Calculated properties

Q: What does HSE06@PBE give for the (110) low-cristobalite GaPO<sub>4</sub> surface (4.8 Å slab)?
A: The valence band maximum below the vacuum level is 9.7 eV.

Task: estimate the PBEsol result for a neutral S antisite on the Se site (S<sub>Se</sub>) in a sheet of HfSSe (supercell of 36 atoms at an in-plane biaxial strain of +2.4%) (remark: doubtful).
Answer: valence band maximum below the vacuum level 6.1 eV

Q: What does LDA give for the (11-20) InBP<sub>2</sub> surface in P3m1 (7.3 Å slab)?
A: The valence band maximum below the vacuum level is 5.1 eV.

Q: What does rev-vdW-DF2 give for a freestanding sheet of ordered W<sub>0.5</sub>Mo<sub>0.5</sub>O<sub>3</sub> in Pmn2<sub>1</sub> (number of layers: 2)?
A: The valence band maximum below the vacuum level is 9.0 eV.

Task: estimate the PBE result for the (100) monoclinic AlNbO<sub>4</sub> surface in C2/m (11.7 Å slab).
Answer: valence band maximum below the vacuum level 7.6 eV

Task: estimate the PBE result for a sheet of PtS2 in P-3m1 (2 layers).
Answer: valence band maximum below the vacuum level 5.5 eV

Task: estimate the PBE+rVV10L result for a freestanding sheet of GaAsP<sub>2</sub>Se<sub>6</sub> in R3 (number of layers: 2).
Answer: valence band maximum below the vacuum level 5.1 eV

Task: estimate the HSE06 result for a freestanding sheet of GeSSe (remark: doubtful).
Answer: valence band maximum below the vacuum level 6.6 eV

Q: What does PBE give for the (001) surface of rock-salt SnSe in Fm-3m (6.0 Å film)?
A: The valence band maximum below the vacuum level is 4.2 eV.
Measurements on SnSe (orthorhombic (GeS-type, Pnma)) find an ionisation energy of 4.92 eV ((100) face, XPS secondary cut-off).

Q: What does PBEsol give for a slab model of the (10-10) surface of Al<sub>5</sub>GaN<sub>6</sub> (thickness ≈ 9 Å, indexed as {11-20} in the underlying hexagonal cell, In substituted for the outermost Al)?
A: The valence band maximum below the vacuum level is 5.2 eV.

Q: What does PBE give for the (110) rock-salt PbTe surface in Fm-3m (13.7 Å slab)?
A: The valence band maximum below the vacuum level is 4.5 eV.
When PbTe (Fm-3m) is measured, the ionisation energy is 5 eV (photoemission threshold).

Q: What does PBE0@PBE give for a freestanding sheet of BiI<sub>3</sub>?
A: The valence band maximum below the vacuum level is 7.5 eV.

Task: estimate the PBE result for the (100) surface of BaZrGe2 in Pmn21 (3.9 Å film).
Answer: valence band maximum below the vacuum level 2.7 eV

Task: estimate the r²SCAN+D3(BJ) result for the (11-20) ordered AlP<sub>0.5</sub>Sb<sub>0.5</sub> surface in P3m1 (18.4 Å slab).
Answer: valence band maximum below the vacuum level 4.8 eV

Task: estimate the HSE06+D3(BJ) result for the (11-20) ordered Cd<sub>0.5</sub>Zn<sub>0.5</sub>S surface in P3m1 (7.9 Å slab).
Answer: valence band maximum below the vacuum level 6.8 eV

Task: estimate the PBE+D3 result for the (10-11) corundum-type Ga<sub>2</sub>O<sub>3</sub> surface (4.2 Å slab).
Answer: valence band maximum below the vacuum level 7.0 eV

Task: estimate the r2SCAN result for the (010) AgTlTe surface in Pnma (9.7 Å slab).
Answer: valence band maximum below the vacuum level 4.7 eV

Task: estimate the PBEsol result for the (010) surface of Al4P3As in Cm (5.9 Å film).
Answer: valence band maximum below the vacuum level 5.5 eV

Task: estimate the PBE result for the (11-20) PbCdTe<sub>2</sub> surface in R-3m (6.6 Å slab).
Answer: valence band maximum below the vacuum level 4.5 eV

Task: estimate the PBEsol result for a (110)-oriented surface of orthorhombic tridymite (SiO<sub>2</sub>) in C222<sub>1</sub> (13.1 Å slab).
Answer: valence band maximum below the vacuum level 7.0 eV
When SiO2 (amorphous) is measured, the ionisation energy is 9.4 eV.

Task: estimate the HSE06 result for a sheet of orthorhombic GeS in Pnma (3 layers).
Answer: valence band maximum below the vacuum level 5.4 eV
Experimentally, GeS (orthorhombic (GeS-type, Pnma)) has an ionisation energy of 5.7 eV (photoemission).

Task: estimate the revPBE result for a neutral W vacancy (V<sub>W</sub>) (next to 5 S and 1 Se) in a sheet of W<sub>2</sub>MoS<sub>5</sub>Se (27-atom supercell) (remark: doubtful).
Answer: valence band maximum below the vacuum level 5.4 eV

Task: estimate the PBEsol result for the (100) Bi<sub>2</sub>O<sub>2</sub>S surface in I4/mmm (7.6 Å slab).
Answer: valence band maximum below the vacuum level 5.0 eV

Q: What does PBEsol give for the (11-20) LuF<sub>3</sub> surface in P-3m1 (7.7 Å slab)?
A: The valence band maximum below the vacuum level is 8.2 eV.

Q: What does HSE06 give for the (010) GeSi<sub>2</sub>N<sub>4</sub> surface in P2<sub>1</sub>/m (7.4 Å slab)?
A: The valence band maximum below the vacuum level is 6.7 eV.

Q: What does PBEsol give for the (001) LaNbO<sub>4</sub> surface in I4<sub>1</sub>/a (5.9 Å slab)?
A: The valence band maximum below the vacuum level is 6.6 eV.

Task: estimate the PBEsol result for a selenium dopant on a chlorine site in a sheet of aluminum trichloride (with 4.17% selenium and +1% equibiaxial strain in the sheet plane).
Answer: valence band maximum below the vacuum level 7.2 eV

Task: estimate the revTPSS result for the (100) ordered Ga<sub>0.2</sub>Al<sub>0.8</sub>Sb surface in Imm2 (8.7 Å slab).
Answer: valence band maximum below the vacuum level 4.9 eV

Task: estimate the PBE0@PBE result for a slab model of the (11-20) surface of LiGaS<sub>2</sub> (approximately 8 Å thick, indexed in the ordered unit cell, with Te on the outermost S sites).
Answer: valence band maximum below the vacuum level 6.8 eV

Task: estimate the r²SCAN+D3(BJ)-ATM result for the (010) Na<sub>2</sub>LiRh<sub>3</sub>O<sub>6</sub> surface in C2/m (9.4 Å slab).
Answer: valence band maximum below the vacuum level 3.6 eV

Task: estimate the LDA result for the (11-20) GaAl<sub>2</sub>As<sub>3</sub> surface in P3m1 (4.0 Å slab).
Answer: valence band maximum below the vacuum level 5.7 eV

Q: What does HSE06 give for a freestanding sheet of Sb<sub>2</sub>S<sub>3</sub> in Pnma (1 monolayer)?
A: The valence band maximum below the vacuum level is 5.8 eV.